Calculated properties

NiPd2Si6 in I4/mmm was studied in r2SCAN, where its density of states N(E) averaged over approximately EF ± 0.2 eV equals 0.298 states/eV per atom.
Within r2SCAN, ordered PdSe0.5Te0.5 in P-6m2 is found to have a density of states N(E) averaged over approximately EF ± 0.2 eV of 0.530 states/eV per atom.
Ni3Nb in Pmmn (under biaxial strain of +1.5% in the (001) plane) was studied in r2SCAN, where its density of states N(E) averaged over approximately EF ± 0.2 eV equals 0.644 states/eV per atom, its energy relative to the unstrained structure equals 5.710 meV atom⁻¹ and its average in-plane stress (tensile positive) equals 5.106 GPa.
MoHfN2 in P-6m2 (under biaxial strain of -3% in the (0001) plane) was studied in PBE, where its density of states N(E) averaged over approximately EF ± 0.2 eV equals 0.352 states/eV per atom, its average electron speed at the Fermi level equals 4.635 10⁵ m/s, its energy relative to the unstrained structure equals 43.10 meV atom⁻¹ and its average in-plane stress (tensile positive) equals -19.49 GPa.
Within PBEsol, K3SbAs2Cl2 in Fmm2 (at p = 3 GPa) (remark: doubtful) is found to have a density of states N(E) averaged over approximately EF ± 0.2 eV of 0.175 states/eV per atom.
Within PBEsol, NbTaHfN3 in I4mm is found to have a density of states N(E) averaged over approximately EF ± 0.2 eV of 0.354 states/eV per atom, a direction-averaged ωp of 8.754 eV, an unscreened plasma energy in the basal plane of 10.02 eV, a Drude plasma energy ħω_p along the c axis of 5.396 eV, a ρ0λ averaged over transport directions of 6.150 10⁻¹⁶ Ω m² and a ρλ figure of merit for basal-plane transport of 4.820 10⁻¹⁶ Ω m².
Within SCAN, VInSrO4 in I4mm (at p = 5 GPa) (remark: doubtful: a missing or small moment may come from starting with too little spin, or none) is found to have a density of states N(E) averaged over approximately EF ± 0.2 eV of 0.321 states/eV per atom.
PdPb4 in Ccce (+0.5% uniaxial strain along [010]) was studied in PBEsol (remark: doubtful), where its density of states N(E) averaged over approximately EF ± 0.2 eV equals 0.506 states/eV per atom and its energy relative to the unstrained structure equals -0.045 meV atom⁻¹.
Within PBE+D3(BJ), Ga4NSb3 in P-4m2 is found to have a density of states N(E) averaged over approximately EF ± 0.2 eV of 0.216 states/eV per atom.
KYCrO3 in Imm2 was studied in PBEsol (remark: not the ground state), where its density of states N(E) averaged over approximately EF ± 0.2 eV equals 0.424 states/eV per atom and its degree of spin polarisation around EF equals 74.33 %.
Within PBEsol, Au2Ni5 in C2/m (under biaxial strain of -3% in the (001) plane) is found to have a density of states N(E) averaged over approximately EF ± 0.2 eV of 1.663 states/eV per atom, a degree of spin polarisation around EF of -76.84 % and a highest spin magnetic moment among all atomic sites of 0.554 μ_B.
Within optB88-vdW, Sn2ZnCa in P4/mmm is found to have a density of states N(E) averaged over approximately EF ± 0.2 eV of 0.452 states/eV per atom.
Within PBE, AlPtMo6 in Pm-3 (-2% strain applied along the [001] axis) (remark: doubtful) is found to have a density of states N(E) averaged over approximately EF ± 0.2 eV of 0.613 states/eV per atom.
AgInSn in P3m1 was studied in PBE, where its density of states N(E) averaged over approximately EF ± 0.2 eV equals 0.440 states/eV per atom and its average electron speed at the Fermi level equals 9.667 10⁵ m/s.
Within PBE, stannite SnMnCu2Se4 is found to have a density of states N(E) averaged over approximately EF ± 0.2 eV of 0.189 states/eV per atom, a degree of spin polarisation around EF of 9.62 % and a highest spin magnetic moment among all atomic sites of 4.121 μ_B.
NbTiSi4 in Amm2 (-3% strain applied along the [001] axis) was studied in PBEsol, where its density of states N(E) averaged over approximately EF ± 0.2 eV equals 0.405 states/eV per atom, its energy relative to the unstrained structure equals 7.729 meV atom⁻¹ and its longitudinal stress in uniaxial tension (+) or compression (−) equals -5.648 GPa.
GaNi3 in Pm-3m was studied in PBEsol, where its density of states N(E) averaged over approximately EF ± 0.2 eV equals 0.932 states/eV per atom, its average electron speed at the Fermi level equals 2.365 10⁵ m/s, its degree of spin polarisation around EF equals -40.67 %, its polycrystalline shear modulus in the Voigt-Reuss-Hill approximation equals 85.15 GPa, its Hill-averaged Young's modulus equals 224.5 GPa and its C11 equals 267.2 GPa. Experiment gives it a C11 of 191.1 GPa (rectangular parallelepiped resonance).
Within r²SCAN+D3(BJ), B2NP in R-3m is found to have a density of states N(E) averaged over approximately EF ± 0.2 eV of 0.230 states/eV per atom.
PtRh in R-3m (cell parameters taken from CoPt) was studied in PBE, where its density of states N(E) averaged over approximately EF ± 0.2 eV equals 1.402 states/eV per atom and its average electron speed at the Fermi level equals 5.020 10⁵ m/s.
Within PBEsol+D3(BJ), Ga2NAs in Pmn2_1 is found to have a density of states N(E) averaged over approximately EF ± 0.2 eV of 0.036 states/eV per atom.
ordered Nb0.5Ta0.5Mo in Fm-3m (under biaxial strain of -3% in the (001) plane) was studied in r²SCAN+rVV10, where its density of states N(E) averaged over approximately EF ± 0.2 eV equals 0.527 states/eV per atom.
Within PBEsol, PbAu2CO in Amm2 (cell parameters taken from Au2GeCO) (remark: doubtful) is found to have a density of states N(E) averaged over approximately EF ± 0.2 eV of 0.242 states/eV per atom.
PbHgSSe in Pmm2 was studied in SCAN, where its density of states N(E) averaged over approximately EF ± 0.2 eV equals 0.170 states/eV per atom and its average electron speed at the Fermi level equals 6.686 10⁵ m/s.
Within MS2, CoGe in Pm-3m is found to have a density of states N(E) averaged over approximately EF ± 0.2 eV of 0.248 states/eV per atom, an average electron speed at the Fermi level of 8.057 10⁵ m/s, a degree of spin polarisation around EF of 24.29 % and a highest spin magnetic moment among all atomic sites of 0.918 μ_B.